We ran r2SCAN+D4 on LiCu5I6 (No. 156) and found that its volume per atom is 27.2 Å^3/atom. We ran r2SCAN+rVV10 on Ti6C3O4 (No. 12) (wavelength: 633, thickness: 10) and found that its plasma energy (minimum over polarisation directions) is 2.24 eV, its R(633 nm) is 38 %, its −ε1/ε2 at 633 nm is 0.00, its lightness L* is 65, its CIE a* is 1 and its CIELAB b* is 16. We ran DFT-HSE06 on Mg2TiS4 (No. 65) and found that its formation energy from the elements is -1.51 eV atom⁻¹. We ran r2SCAN, of the electrons alone, at long wavelengths on VO(PO4) (No. 62) and found that its refractive index n is 1.876 and its birefringence magnitude is 0.236. We ran r2SCAN, of the electrons alone on r-BN and found that its birefringence magnitude is 0.489 and its refractive index n is 1.963. When BN (hexagonal layered (hBN), P63/mmc) is measured, the size of the birefringence is 0.9 (single crystal, at 250 nm, optically negative, imaging spectroscopic ellipsometry). When BN (phase not stated) is measured, the refractive index is 2.117 (at 589 nm, cation coordination 4, mean if anisotropic). We ran r2SCAN+rVV10 on NaMgPO4 (No. 33) and found that its formation energy from the elements is -2.70 eV atom⁻¹. We ran a calculation of effective masses (r2SCAN on HSE06's structure, without spin-orbit coupling) on AlSnAsO6 (No. 149) and found that its mean hole effective mass mh* is 3.44 m0, its electron density-of-states effective mass is 0.28 m0, its minimum directional electron effective mass is 0.27 m0, its maximum directional electron effective mass is 0.29 m0, its DOS effective mass md* for holes is 14.95 m0 and its mh* along the lightest direction is 1.38 m0. When GaAsBr (No. 164) is calculated with r2SCAN+rVV10, the electron density-of-states effective mass is 0.43 m0, the minimum directional electron effective mass is 0.11 m0, the maximum directional electron effective mass is 15.3 m0, the splitting between the lowest and next conduction bands at the conduction band minimum is 1.01 eV, the DOS effective mass md* for holes is 1.41 m0 and the mh* along the lightest direction is 0.44 m0. We ran r2SCAN+rVV10 on NaNbO2F2 (No. 7) and found that its static relative permittivity is 22.0. When stannite Cu2CdSnS4 is calculated with DFT-r2SCAN, the electron density-of-states effective mass is 0.09 m0, the minimum directional electron effective mass is 0.08 m0, the maximum directional electron effective mass is 0.11 m0, the splitting between the lowest and next conduction bands at the conduction band minimum is 1.99 eV, the DOS effective mass md* for holes is 1.75 m0 and the mh* along the lightest direction is 0.86 m0. We ran r2SCAN, from the optical spectrum on TaRuSi (Pnma) and found that its intraband plasma frequency is 3.19 eV. We ran r2SCAN+rVV10 on Ba2H3Br (No. 164) and found that its formation energy from the elements is -1.19 eV atom⁻¹. When Ba4AlGe3 (No. 25) is calculated with DFT-PBEsol, the 300 K nanowire resistivity for a square cross section 8 nm on a side is 87.3 μΩ cm. We ran DFT-r2SCAN on cubic Laves phase UOs2 and found that its current spin polarisation (positive for majority spin) is 5 %, its lowest intraband plasma frequency over all polarization directions is 2.68 eV, its ωp (maximum over directions) is 2.68 eV, its ρλ product is 15.6 10⁻¹⁶ Ω m², its best-axis ρλ product is 15.6 10⁻¹⁶ Ω m² and its worst-axis ρλ product is 15.6 10⁻¹⁶ Ω m². We ran DFT-HSE06 on defect chalcopyrite HgAl2Se4 and found that its calculated band gap is 2.41 eV. We ran DFT-r2SCAN on LiTc3Pt2 (No. 187) and found that its volume per atom is 14.2 Å^3/atom. When SrGe2O (No. 186) is calculated with DFT-r2SCAN, the formation energy from the elements is -1.43 eV atom⁻¹. When PbCuSF (No. 129) is calculated with r2SCAN+rVV10, the volume per atom is 16.8 Å^3/atom. We ran DFT-PBE on Heusler Cu2ZrAl (No. 225) (wavelength: 633, thickness: 10) and found that its plasma energy (minimum over polarisation directions) is 5.24 eV, its energy of the lowest plasmon mode is 14.89 eV, its photon energy at which transitions between bands give an ε2 of 1 is 0.46 eV, its R(633 nm) is 48 %, its −ε1/ε2 at 633 nm is 0.00 and its lightness L* is 71. When ZnTiWO6 (No. 146) is calculated with DFT-r2SCAN, the D_calc is 6.33 g/cm³, the formation energy ΔEcp relative to the most competing phases is 86 meV per atom and the cohesive energy Ec is 5.91 eV atom⁻¹. When KTl2Bi (No. 225) is calculated with DFT-r2SCAN, the magnetic moment is 0.00 μB/atom. We ran vdW-DF-cx on Tl2AsF5 (No. 42) and found that its calculated band gap is 3.36 eV. When Pd2OCl2 (No. 141) is calculated with DFT-r2SCAN, the lowest direct bandgap of the r²SCAN bands used as model input is 1.26 eV. We ran DFT-r2SCAN on SbTeI (No. 12) and found that its hole effective mass in the heaviest direction is 1.19 m0, its splitting between the top two valence bands at the VBM is 0.55 eV, its minimum energy separation to the next conduction band for states near the CBM is 0.73 eV and its smallest energy separation to the next band among states near the valence band maximum is 0.21 eV.